## monoclinic Au2GeS3 [#9]
evGW0@r2SCAN results
calculated band-gap energy: 0.9 eV

## orthorhombic O6P2Pd [#53]
HSE06 hybrid DFT results
calculated band-gap energy: 4.0 eV

## cubic intermetallic NiGaSn [#216]
DFT (PBEsol) results
calculated band-gap energy: 0.0 eV

## Cd4Bi6O13 [Amm2]
HISS results
calculated band-gap energy: 3.2 eV

## orthorhombic InS3Sb [#31], in the BiSbS3 lattice
HSE06+D3(BJ) results
remark: doubtful: a control may not isolate what it is meant to, or may not be quite as described
calculated band-gap energy: 1.4 eV

## orthorhombic intermetallic Ti2PtAl5 [#65]
r2SCAN meta-GGA results
calculated band-gap energy: 0.0 eV

## tetragonal silver zinc titanium telluride Ag2ZnTiTe4 [#82]
r2SCAN meta-GGA results
calculated band-gap energy: 0.7 eV

## Ti2C [Pnnm], on the lattice of Sc2C
optB86b-vdW results
calculated band-gap energy: 0.0 eV

## YAuAgMg [F-43m]
HSE06 hybrid DFT results
calculated band-gap energy: 0.0 eV

## tetragonal intermetallic Ca2AuMg [#123], in the Ca2AuAg lattice
HISS+SOC results
calculated band-gap energy: 0.0 eV

## rhombohedral Sb2Se2Te [#166]
LDA (VWN) results
calculated band-gap energy: 0.3 eV

## wurtzite BP [#186], ε = +3% along [11-20], all other strain components zero
evGW@r2SCAN results
calculated band-gap energy: 1.6 eV
experiment: unstrained BP (F-43m): band gap 2.2 eV (powder, optical spectroscopy)

## hexagonal intermetallic TiRh3 [#194]
HSE06 hybrid DFT results
calculated band-gap energy: 0.0 eV
experiment: TiRh3 (Pm-3m): band gap 0 eV (a metal, no gap)

## 10H-CSi [#156], at p = 16 GPa
DFT (PBEsol) results
calculated band-gap energy: 1.9 eV
experiment: CSi (6-layer polytype, P63mc) at ambient pressure: band gap 3.02 eV (an indirect gap, less the exciton's binding energy, at 4.2 K, by photoluminescence)

## cubic gold niobium selenide Au3NbSe4 [#215]
HSE06 hybrid DFT results
calculated band-gap energy: 1.2 eV

## Rb4Au4Se3S [Imm2]
HSE06 hybrid DFT results
calculated band-gap energy: 2.7 eV